Simulation summary

Crystal & Space group & Case & Functional & Atomic volume [Å³ per atom] & experiment \\
\hline
trigonal Cu₃AlP₂ & P3m1, trigonal & spin-restricted & r2SCAN+rVV10 & 15.4 & - \\
tetragonal cobalt(II) oxide & P4₂/mnm, tetragonal & - & r2SCAN+U & 12.5 & CoO (Fm-3m): volume 9.71 Å³/atom (diffraction) \\
spinel mercury indium sulfide & - & - & r2SCAN+rVV10 & 23.1 & volume 22.57 Å³/atom (diffraction) \\
monoclinic RuIrTeO₆ & P2₁, monoclinic & - & r2SCAN+rVV10 & 12.2 & - \\
tetragonal Ca₃Co₅Al₂Si₅ & I4mm, tetragonal & - & r2SCAN & 15.5 & - \\
monoclinic ScWCu₂C & C2/m, monoclinic & - & r2SCAN & 13.1 & - \\
tetragonal NiInGe & I4₁/acd, tetragonal & - & r2SCAN & 16.6 & - \\
TaSn & R-3m & - & r2SCAN & 20.5 & - \\
orthorhombic ZrTaB₂ & Pmn2₁, orthorhombic & spin-restricted & r2SCAN & 12.3 & - \\
orthorhombic Y₂CoNi₉ & Pmma, orthorhombic & - & r2SCAN & 13.3 & - \\
GeW2O7 & P-1 & - & r2SCAN & 10.7 & - \\
monoclinic SnIr₂O₇ & Pm, monoclinic & - & r2SCAN+rVV10 & 11.5 & - \\